r2SCAN meta-GGA predicts that In2SiO5(010) (#58) has an E_surf of 1.05 J m⁻².

Boltzmann equation in r²SCAN gives AgCdInPo3 (#8) (remark: without scattering by electrons; metallic, and in good metals electrons carry most of the heat; the lattice part leaves out scattering by electrons, so may be too high) a lattice thermal conductivity anisotropy ratio κ_max/κ_min at 300 K (BTE, r2SCAN) of 1.23, a minimum principal component of κ_ph(300 K) from the BTE at the r²SCAN level of 0.70 W/(m·K) and a r2SCAN direction-averaged lattice thermal conductivity κ_L at 300 K of 0.77 W/(m·K).

r2SCAN meta-GGA predicts that BaY2S4 (#62) has a lattice thermal conductivity along the most conductive direction at 300 K (r2SCAN) of 4.77 W/(m·K).

r2SCAN meta-GGA predicts that the (11-20) surface of La2MgGeO6 (R-3) has an E_surf of 1.23 J m⁻².

r2SCAN meta-GGA predicts that Ni2GaAl2(10-10) (#164) (ISPIN = 1) has an E_surf of 1.82 J m⁻².

r²SCAN+rVV10 predicts that Nb2Te2Se(100) (#12) has a workfunction of 4.62 eV.

r²SCAN, of the electrons alone, at long wavelengths predicts that B1 calcium oxide has a linear birefringence of 0.000 and a n of 1.877. In experiments on CaO (Fm-3m), the refractive index is 1.837 (at 600 nm).

AMSET without the carriers' screening of phonons (r²SCAN's bands fitted to HSE06's, with spin-orbit coupling) gives ordered AlSb0.75As0.25 (#215) a Seebeck coefficient calculated with AMSET at 900 K and an electron concentration of 10¹⁹ cm⁻³ of -305 μV K⁻¹ and an intrinsic electron–polar-phonon scattering rate at 900 K of 34.8 per ps.

r2SCAN meta-GGA gives ScZr4N5 (#87) a ΔH_f of -2.01 eV atom⁻¹.

r²SCAN with the coupling to phonons predicts that CaTi2N3 (#164) has a r2SCAN Sommerfeld coefficient of 7.01 mJ/(mol K²).

r²SCAN, with independent particles gives Cd11In (#141) a film extinction coefficient at 193 nm of 1.37 and a Re(ñ) of the film at 193 nm of 0.17.

r2SCAN meta-GGA predicts that the (001) surface of Li2LaTa2O7 (I4/mmm) has a workfunction of 1.11 eV.

HSE06 hybrid DFT gives Ba2MnTe3 (#62) a calculated smallest direct gap of 2.09 eV and a calculated band-gap energy (incl. SOC) of 1.96 eV.

r2SCAN meta-GGA predicts that SrNi5As3 (#63) has a total magnetic moment per atom of 0.00 μB per atom.

r2SCAN meta-GGA gives CaMgAl (Cmcm) a D_calc of 2.08 g/cc, an E_compound − E_competing phases of 33 meV/atom, a cohesive energy E_c of 2.68 eV atom⁻¹ and a density of states at the Fermi energy of 0.53 per eV per atom.

HSE06+D3 predicts that SrPH (#160) has a V/N of 19.7 Å^3/atom.